Q: What does r2SCAN+D3(BJ) give for ZrSnS2Te2 (space group P3m1, no. 156) (remark: without LO-TO splitting)?
A: The highest zone-center phonon frequency is 303 cm-1.

Q: What does HSE06 hybrid DFT give for TaNb6Zn (space group Pm-3) (remark: without LO-TO splitting)?
A: The highest zone-center phonon frequency is 265 cm-1.

Task: estimate the r2SCAN meta-GGA result for the lanthanum silver silicide LaAgSi (space group I4_1md, no. 109) ((001) biaxial strain, ε = -2.4%) (remark: without LO-TO splitting).
Answer: highest zone-center phonon frequency 304 cm-1

Task: estimate the r2SCAN meta-GGA result for the cadmium zinc selenide CdZn4Se5 (space group R3m, no. 160) ((0001) plane strained biaxially by -2.25%, remaining dimensions unchanged) (remark: without LO-TO splitting).
Answer: highest zone-center phonon frequency 253 cm-1

Q: What does r2SCAN meta-GGA give for Ge5Si3 (space group Cm) (-1% biaxial strain in the (010) plane) (remark: without LO-TO splitting)?
A: The highest zone-center phonon frequency is 419 cm-1.

Task: estimate the DFT (PBEsol) result for the W-Au compound WAu3 (space group P6_3/mmc, no. 194) (remark: without LO-TO splitting).
Answer: highest zone-center phonon frequency 173 cm-1

Q: What does HSE06 hybrid DFT give for the manganese tungsten oxide MnWO4 (space group P-1, no. 2) (lattice parameters set to CuWO4 values) (remark: without LO-TO splitting)?
A: The highest zone-center phonon frequency is 959 cm-1.
Experimentally, unstrained MnWO4 (P2/c) has a highest zone-centre phonon of 885 cm⁻¹ (Raman scattering).

Task: estimate the r2SCAN meta-GGA result for the rubidium cadmium chloride RbCdCl3 (space group P6_3/mmc, no. 194) (remark: without LO-TO splitting).
Answer: highest zone-center phonon frequency 261 cm-1

Task: estimate the DFT (PBEsol) result for MgCd2Zn2O5 (space group R3m) (remark: without LO-TO splitting).
Answer: highest zone-center phonon frequency 603 cm-1

Task: estimate the DFT-LDA result for chalcopyrite ZnGeAs2 (space group I-42d, no. 122) (remark: without LO-TO splitting).
Answer: highest zone-center phonon frequency 277 cm-1
Experiment gives it a highest zone-centre phonon of 276 cm⁻¹ (room-temperature micro-Raman).

Q: What does DFT (PBEsol) give for rhombohedral beta-CuCNS (under uniaxial strain of -1% in the [11-20] direction) (remark: without LO-TO splitting)?
A: The highest zone-center phonon frequency is 2162 cm-1.
Experimentally, unstrained CuCNS (3-layer polytype, R3m) has a highest zone-centre phonon of 2173 cm⁻¹ (powder, Raman).

Q: What does r2SCAN meta-GGA give for the yttrium copper zirconium sulfide Y3CuZrS7 (space group P6_3mc, no. 186) (remark: without LO-TO splitting)?
A: The highest zone-center phonon frequency is 397 cm-1.

Q: What does DFT (PBEsol) give for the sodium lithium zinc telluride NaLiZnTe2 (space group P3m1, no. 156) (remark: without LO-TO splitting)?
A: The highest zone-center phonon frequency is 345 cm-1.

Q: What does r2SCAN meta-GGA give for the yttrium germanide YGe3 (space group Cmcm, no. 63) (under uniaxial strain of +1% in the [010] direction) (remark: without LO-TO splitting)?
A: The highest zone-center phonon frequency is 252 cm-1.

Q: What does rVV10 give for the lead sulfide PbS (space group P4/nmm, no. 129) (remark: without LO-TO splitting)?
A: The highest zone-center phonon frequency is 159 cm-1.
In experiments on PbS (Fm-3m), the highest zone-centre phonon is 65 cm⁻¹ (at 300 K).

Q: What does PET-OMAD-S (machine-learned potential) give for the strontium lead telluride SrPb2Te3 (space group P-3m1, no. 164) (remark: without LO-TO splitting)?
A: The highest zone-center phonon frequency is 133 cm-1.